Computed values

Q: What does HISS give for hexagonal Y6AlTe2 (10-10) in P-62m (film thickness 21.3 Å)?
A: The work function is 2.99 eV.

Task: estimate the SevenNet-0 (machine-learned potential) result for tetragonal Mn2Ni12InGa in I4/mmm.
Answer: v_t (polycrystal) 2.219 km s⁻¹ and elastic Debye temperature θ_D 328.4 K

Task: estimate the BLYP result for rhombohedral Sr2P in R-3m.
Answer: D(E) averaged from about 0.2 eV below to about 0.2 eV above E_F 0.491 states/eV per atom and average Fermi velocity 3.607 10⁵ m/s

Task: estimate the r²SCAN result for Tl2MnBr6 in Fm-3m.
Answer: maximum local spin moment 3.161 μ_B

Task: estimate the r²SCAN result for a Pd_Si center in beta1-Ni3Si (1/8 substitution) (remark: doubtful: two programs disagree under PBEsol).
Answer: total magnetization of the cell 3.947 μ_B

Task: estimate the HSE result for a neutral V_Al center (site 2 of 2) in orthorhombic In2GaAl3Sb6 in Pmm2 (periodic cell with 48 atoms).
Answer: theoretical maximum bandgap in the neighbourhood of the Fermi energy 0.744 eV and theoretical E_gap (HOMO-LUMO) 0.000 eV

Q: What does GGA-PBEsol give for orthorhombic Ti3W (001) in Cmcm (film thickness 8.8 Å)?
A: The surface energy γ is 2.17 J m⁻².

Q: What does HSE give for monoclinic Ca3Ir2Ge4 (010) in C2/m (film thickness 4.3 Å) (remark: doubtful: it includes the strain energy of another functional's geometry)?
A: The surface energy γ is 1.04 J m⁻².

Task: estimate the GGA-PBEsol result for orthorhombic SrNiGe2 (100) in Cmmm (film thickness 8.3 Å) (remark: doubtful: the cells may differ in a second way, such as a distortion that only some of them made, so their differences needn't come from the stated change).
Answer: work function 3.70 eV

Task: estimate the optPBE-vdW result for a Cu_Mn center in cubic MnCo3Se4 in P-43m (1/4 substitution).
Answer: D(E) averaged from about 0.4 eV below to about 0.4 eV above E_F 1.035 states/eV per atom

Task: estimate the r²SCAN result for a Mg_Zn center (12-fold site) in monoclinic YPd4Zn8 in C2/m (1/16 substitution).
Answer: substitution energy -0.01 eV

Q: What does r²SCAN give for trigonal Mo2Al in P-3m1?
A: The theoretical band gap is 0.00 eV.

Task: estimate the GGA-PBEsol result for L21 HfNi2Al (110) (film thickness 4.3 Å).
Answer: D(E) averaged from about 0.2 eV below to about 0.2 eV above E_F 0.956 states/eV per atom

Q: What does r2SCAN+rVV10 give for a Cr_Au center in L12 Au3Cu (1/24 substitution)?
A: The D(E) averaged from about 0.4 eV below to about 0.4 eV above E_F is 0.288 states/eV per atom, the spin polarization P close to the Fermi level is -0.61 %, the total magnetization of the cell is 4.098 μ_B and the maximum local spin moment is 3.815 μ_B.

Task: estimate the GGA-PBEsol result for B20 MnSi in P2_13.
Answer: volume 11.2 Å3/atom
Measurements on MnSi (P213) find a volume of 11.84 Å³/atom (diffraction).

Task: estimate the AM05 result for orthorhombic Sc4Cu3Ag3 in Amm2 (remark: doubtful: it includes the strain energy of another functional's geometry).
Answer: formation energy -0.22 eV per atom

Task: estimate the GGA-PBEsol result for tetragonal V8Ir (100) in I4/mmm (film thickness 4.4 Å).
Answer: surface energy γ 3.31 J m⁻²

Q: What does MACE-MPA-0 (machine-learned potential) give for monoclinic Mg2ZnCd3SeSTe4 in Cm?
A: The v_t (polycrystal) is 1.754 km s⁻¹ and the elastic Debye temperature θ_D is 185.0 K.

Task: estimate the DFT-LDA result for monoclinic In5P3Sb2 (100) in C2 (film thickness 19.4 Å).
Answer: ionization potential (IP) 4.37 eV

Task: estimate the WC result for monoclinic SrLaCuTe3 (010) in P2_1/m (film thickness 4.4 Å).
Answer: electron affinity χ 3.00 eV

Task: estimate the r2SCAN+rVV10 result for Fe3Ga2Si4 in Cmcm (remark: doubtful: it includes the strain energy of another functional's geometry).
Answer: formation energy -0.17 eV per atom

Q: What does GGA-PBEsol give for trigonal Mg3Y3Rh2Zn in P31m?
A: The D(E) averaged from about 0.4 eV below to about 0.4 eV above E_F is 0.645 states/eV per atom.

Task: estimate the HSE result for a Zn_Ga center in rhombohedral Sc4Rh2Ga in R-3m (1/4 substitution).
Answer: D(E) averaged from about 0.4 eV below to about 0.4 eV above E_F 0.454 states/eV per atom

Q: What does GGA-PBEsol give for trigonal SrSbAsO6 (11-20) in P312 (film thickness 7.7 Å)?
A: The theoretical minimum direct band gap is 2.227 eV.

Task: estimate the HSE result for tetragonal CoPd3 (100) in I4/mmm (film thickness 5.7 Å).
Answer: work function 4.75 eV

Q: What does AM05 give for B substituting for N in V3Ga2N in P4132 (1 in 4)?
A: The D(E) averaged from about 0.4 eV below to about 0.4 eV above E_F is 0.605 states/eV per atom.

Task: estimate the SOGGA result for MgCdZn2SeS3 in Cm (remark: doubtful: it includes the strain energy of another functional's geometry).
Answer: formation energy -0.78 eV per atom

Task: estimate the r2SCAN+SOC result for a neutral In_As center (site 1 of 4) in trigonal In3GaAs4 in P3m1 (supercell size: 32 atoms, reference: pure elements) (remark: doubtful: it includes the strain energy of another functional's geometry).
Answer: formation enthalpy 2.01 eV

Q: What does r²SCAN give for ZnInAlO4 in Cmcm?
A: The a is 5.768 Å, the b-axis lattice constant is 8.794 Å and the c is 6.349 Å.

Q: What does r²SCAN give for a neutral Y-on-Ba antisite (site 2 of 2) in Ba2LaYSe4 in P2/m (32-atom cell)?
A: The D(E) averaged from about 0.4 eV below to about 0.4 eV above E_F is 0.431 states/eV per atom.

Q: What does HSE give for tetragonal Ba2Pt3AuGa4 in P-4m2?
A: The D(E) averaged from about 0.4 eV below to about 0.4 eV above E_F is 0.460 states/eV per atom.

Q: What does DFT-LDA give for an Ag_Cd center in Sr2PbO4-type Cd2SnO4 (1/8 substitution) (remark: doubtful: the moment doesn't fit the electron count, so bands are partly filled on this k-mesh)?
A: The total magnetization of the cell is 0.581 μ_B and the maximum local spin moment is 0.214 μ_B.